Calculated properties

According to hybrid DFT (HSE06), Al2GaP2As in P3m1 has a calculated min. direct gap of 2.635 eV.
According to DFT (PBEsol), wurtzite AgBr in P63mc has a ρ of 5.399 g/cc, a ⟨d_NN⟩ of 2.654 angstrom, a unit-cell edge length a of 4.356 angstrom, a lattice parameter c of 7.029 angstrom and an average of the 4 shortest interatomic distances from the Br site of 2.657 angstrom. In experiments on AgBr (bromyrite, Fm-3m), the density is 6.473 g/cm³ (298 K).
According to HSE06@PBE, Cs3GaO3 in C2/m has a calculated min. direct gap of 4.542 eV.
According to B3LYP, CsCl-type CsAu (at p = 8 GPa) has a calculated VBM–CBM gap of 1.4 eV. Experimentally, CsAu (CsCl type, Pm-3m) at ambient pressure has an optical gap of 2.6 eV (298 K).
According to DFT (r2SCAN), LiBSiO4 in I-4 has a cell volume per atom of 9 Å³ per atom. As measured, it has a volume of 9.29 Å³/atom (diffraction).
According to RPBE, RuNi in R-3m (remark: doubtful: it includes the strain energy of another functional's geometry) has a ΔE_f of 0.2 eV/atom.
According to PET-OMat-S (machine-learned potential), Rh3Co7 in P3m1 ((0001) biaxial strain, ε = -2%) has a strain-induced change in total energy of 13.37 meV atom⁻¹ and an average in-plane stress (σ_xx + σ_yy)/2 (tensile > 0) of -9.581 GPa.
According to PET-MAD-S 1.6 (machine-learned potential), Zn3Sn2Te5 in C2/m has a lowest zone-center optical phonon frequency (negative if imaginary) of -86.70 cm⁻¹.
According to DFT (r2SCAN), Sr3SnI8 in P3m1 has an average electron effective mass of 0.45 m_0.
At the DFT (r2SCAN) level, CoCaCr4O8 in F-43m (remark: not the ground state) shows a ΔE_f of -2.4 eV/atom.
At the DFT (PBE) level, Ba2TiNbO6 in Fm-3m shows a ρ of 6.266 g/cc, a ⟨d_NN⟩ of 2.207 angstrom, a unit-cell edge length a of 8.154 angstrom and an average of the 6 shortest interatomic distances from the Ti site of 2.039 angstrom.
According to DFT-LDA, TiMoCN in P3m1 (cell parameters taken from ZrMoCN) has a density of states within about 0.2 eV of the Fermi energy of 0.566 states/eV per atom and a ⟨v_F⟩ of 2.691 10⁵ m/s.
At the DFT (r2SCAN) level, wurtzite InAs in P63mc shows a cell volume per atom of 28 Å³ per atom. Experiment gives InAs (F-43m) a volume of 27.79 Å³/atom (diffraction).
At the DFT (PBE) level, Li3InAs2Mo2O14 in P-1 shows a ρ of 4.236 g/cc, a ⟨d_NN⟩ of 1.805 angstrom, a unit-cell edge length a of 5.379 angstrom, a lattice parameter b of 5.556 angstrom, a lattice parameter c of 10.04 angstrom and an average of the 6 shortest interatomic distances from the In site of 2.170 angstrom.
At the PET-OMat-S (machine-learned potential) level, La3Ta2N3O4 in I-4m2 (-0.75% [110] uniaxial strain) shows a strain-induced change in total energy of 0.350 meV atom⁻¹ and an axial stress under uniaxial loading (tensile positive) of -1.018 GPa.
According to PBE+D3(BJ), MgS in P63mc (+2% equibiaxial strain in (0001), other strain components zero) has a hole conductivity effective mass (directional harmonic mean) of 0.679 m_0, a strain-induced change in total energy of 7.313 meV atom⁻¹ and an average in-plane stress (σ_xx + σ_yy)/2 (tensile > 0) of 2.600 GPa.
At the PBE+D3(BJ) level, BaSrF2Cl2 in Imma (-0.5% uniaxial strain along [010]) shows a hole conductivity effective mass (directional harmonic mean) of 1.745 m_0, a strain-induced change in total energy of 0.095 meV atom⁻¹ and an axial stress under uniaxial loading (tensile positive) of -0.280 GPa.
At the DFT (PBEsol) level, TaSi3C4 in P3m1 (+0.8% [11-20] uniaxial strain) shows a lattice parameter c of 21.11 angstrom, a ρ of 5.750 g/cc, a ⟨d_NN⟩ of 1.928 angstrom, a minimum first-shell coordination distance d_min of Si of 1.892 angstrom, a d_max from Si to its first coordination shell of 1.919 angstrom and an avg. transverse strain ε_T of -0.155 %.
According to DFT (PBEsol), BeZnSeTe in P3m1 has a lowest zone-center optical phonon frequency (negative if imaginary) of 61.63 cm⁻¹.
At the DFT (PBE) level, a 2D form of HfSnTe2Se2 shows a density of states within about 0.2 eV of the Fermi energy of 0.259 states/eV per atom.
At the PET-OMat-S (machine-learned potential) level, ThNi4Al8 in I4/mmm shows a ΔE_f of -0.6 eV/atom.
At the revPBE level, Sr3ZrHfTiO9 in Amm2 ((100) biaxial strain, ε = +1.5%) shows a calculated VBM–CBM gap of 2.5 eV.
At the DFT (PBE) level, NiAg2Al3 in P4/mmm (+1.5% equibiaxial strain in (001), other strain components zero) shows a ⟨d_NN⟩ of 2.687 angstrom, a minimum first-shell coordination distance d_min of Al of 2.530 angstrom and a d_max from Al to its first coordination shell of 2.998 angstrom.
At the r2SCAN+rVV10 level, a sheet of Bi5SbTe9 shows a CBM depth below vacuum of 4.3 eV.
At the DFT (PBEsol) level, a sheet of Mo3SSe3Te2 shows a unit-cell edge length a of 3.324 angstrom, a lattice parameter b of 17.19 angstrom, a ⟨d_NN⟩ of 2.513 angstrom, a z_max − z_min of the atomic positions of 3.690 angstrom, a minimum first-shell coordination distance d_min of Te of 2.688 angstrom and a d_max from Te to its first coordination shell of 2.706 angstrom.
According to DFT (PBE), Hf2CoNi2Si4 in Imm2 (at p = 6 GPa) has a d_max from Ni to its first coordination shell of 2.801 angstrom and a relative volume change of -8.858 %.
At the DFT (PBEsol) level, TiGeSi in Fdd2 ((001) biaxial strain, ε = -1.6%) shows a d_max from Ge to its first coordination shell of 2.811 angstrom and a (001) out-of-plane strain of 0.382 %.
At the DFT (PBEsol) level, FeMgO2 in C2/m (remark: not the ground state) shows a ρ of 4.922 g/cc, a ⟨d_NN⟩ of 2.079 angstrom, a unit-cell edge length a of 5.197 angstrom, a lattice parameter b of 2.927 angstrom, a lattice parameter c of 5.218 angstrom and a lattice angle β of the conventional cell of 107.6 °.
At the PBE+D3(BJ) level, ordered AlAs0.5P0.5 in P-4m2 (-1.5% [001] uniaxial strain) shows a lowest zone-center optical phonon frequency (negative if imaginary) of 114.2 cm⁻¹ and an orientationally averaged electronic relative permittivity ε_r,∞ of 8.685.
According to DFT (PBE), Zr2Al3C4 in P63/mmc ((11-20) biaxial strain, ε = +2%) has a cell volume per atom of 12 Å³ per atom.
At the HSE06@PBE level, ZrSe2 in Pca21 shows a calculated VBM–CBM gap of 1.4 eV. When ZrSe2 (P-3m1) is measured, the band gap is 1.18 eV.
At the DFT (PBEsol) level, ordered CdS0.75Se0.25 in Pm shows a calculated VBM–CBM gap of 0.8 eV.